We ran MACE-MPA-0 (machine-learned potential) on NaLaO2 in R-3m and found that its wavenumber of the lowest-lying optical phonon at the Brillouin zone centre (negative if imaginary) is 96.73 cm^-1.

When ceria (cerium dioxide) in #225 is calculated with PET-OMat-S (machine-learned potential), the wavenumber of the lowest-lying optical phonon at the Brillouin zone centre (negative if imaginary) is 261.8 cm^-1.

When TcReO6 in #123 is calculated with optB88-vdW, the wavenumber of the lowest-lying optical phonon at the Brillouin zone centre (negative if imaginary) is -69.80 cm^-1.

We ran DFT (PBEsol) on hexagonal lanthanum oxysulfide (biaxially strained by +2.4% in the (11-20) plane) and found that its wavenumber of the lowest-lying optical phonon at the Brillouin zone centre (negative if imaginary) is 97.93 cm^-1, its ε∞ (isotropic average) is 5.355 and its isotropically averaged refractive index n(λ → ∞) is 2.314. Experimentally, unstrained La2O2S (P-3m1) has an electronic permittivity of 4.67 and a refractive index of 2.21.

We ran SevenNet-0 (machine-learned potential) on LaLiTe2O8 in #82 and found that its wavenumber of the lowest-lying optical phonon at the Brillouin zone centre (negative if imaginary) is -149.4 cm^-1.

We ran SevenNet-l3i5 (machine-learned potential) on VTiLa2S6 in #225 and found that its wavenumber of the lowest-lying optical phonon at the Brillouin zone centre (negative if imaginary) is -158.1 cm^-1.

We ran WC on LiNbO2 in P63/mmc (+0.5% biaxial strain in the (0001) plane) and found that its wavenumber of the lowest-lying optical phonon at the Brillouin zone centre (negative if imaginary) is 70.56 cm^-1.

We ran DFT (PBEsol) on InSc4YN6 in #8 (shear strain of +1.2% between the [010] and [001] directions) and found that its wavenumber of the lowest-lying optical phonon at the Brillouin zone centre (negative if imaginary) is 119.4 cm^-1.

We ran DFT-LDA on 2H-gallium antimonide (shear strain of +3.38% between the [1-100] and [11-20] directions) and found that its wavenumber of the lowest-lying optical phonon at the Brillouin zone centre (negative if imaginary) is 36.62 cm^-1.

When Ge5Si7 in #8 is calculated with GFN1-xTB (tight binding), the wavenumber of the lowest-lying optical phonon at the Brillouin zone centre (negative if imaginary) is 60.97 cm^-1.

When LaCu2Si2 in I4/mmm is calculated with DFT (PBE), the wavenumber of the lowest-lying optical phonon at the Brillouin zone centre (negative if imaginary) is 94.03 cm^-1.

We ran SevenNet-l3i5+D3(BJ) (machine-learned potential) on cubic perovskite KMgF3 in Pm-3m (-0.5% biaxial strain in the (110) plane) and found that its wavenumber of the lowest-lying optical phonon at the Brillouin zone centre (negative if imaginary) is 150.1 cm^-1.

We ran DFT (r2SCAN) on InF3 in R-3c (at 10 GPa) and found that its wavenumber of the lowest-lying optical phonon at the Brillouin zone centre (negative if imaginary) is 66.76 cm^-1.

When ZnCuO2 in #115 is calculated with DFT (PBE), the wavenumber of the lowest-lying optical phonon at the Brillouin zone centre (negative if imaginary) is 106.1 cm^-1.

We ran DFT (PBEsol) on Be4SnSSe4 in #44 and found that its wavenumber of the lowest-lying optical phonon at the Brillouin zone centre (negative if imaginary) is -31.88 cm^-1.

We ran DFT (r2SCAN) on GaIn2PSb2 in #119 (+2% strain along [001], no Poisson relaxation) and found that its wavenumber of the lowest-lying optical phonon at the Brillouin zone centre (negative if imaginary) is 49.36 cm^-1.